{"formula": "Mg2PbN", "sg": "No. 194", "xc": "DFT (r2SCAN)", "volume [Å³/atom]": 17.6}
{"formula": "KLaN2H2", "sg": "I4/mcm", "xc": "hybrid DFT (HSE06)", "volume [Å³/atom]": 16.4}
{"formula": "KAg2VS4", "sg": "No. 121", "xc": "r²SCAN+rVV10", "volume [Å³/atom]": 22.8}
{"formula": "K2LaIrO6", "sg": "No. 225", "xc": "DFT (r2SCAN)", "volume [Å³/atom]": 15.4}
{"formula": "FeF4 (iron tetrafluoride)", "sg": "No. 2", "xc": "DFT (PBE)", "volume [Å³/atom]": 17.5}
{"formula": "K2PbI4", "sg": "No. 139", "xc": "DFT (r2SCAN)", "volume [Å³/atom]": 46.6}
{"formula": "CeTh2O6", "sg": "No. 164", "xc": "r²SCAN+U", "volume [Å³/atom]": 14.2}
{"formula": "Nd2FeAlO6", "sg": "No. 14", "xc": "r²SCAN+U", "volume [Å³/atom]": 11.3}
{"formula": "TiSiAs", "sg": "C2/m", "xc": "r²SCAN+rVV10", "volume [Å³/atom]": 16.0}
{"formula": "tetragonal CsAuI3", "sg": "I4/mmm", "xc": "DFT (PBE)", "volume [Å³/atom]": 44.8, "experiment": "volume 41.49 Å³/atom (297 K, diffraction)"}
{"formula": "Rb2O (rubidium oxide)", "sg": "No. 166", "xc": "vdW-DF3-opt2", "volume [Å³/atom]": 28.1, "experiment": "Rb2O (Fm-3m): volume 25.52 Å³/atom (diffraction)"}
{"formula": "Ti4Fe2SiP2", "sg": "No. 38", "xc": "DFT (PBE)", "volume [Å³/atom]": 13.4}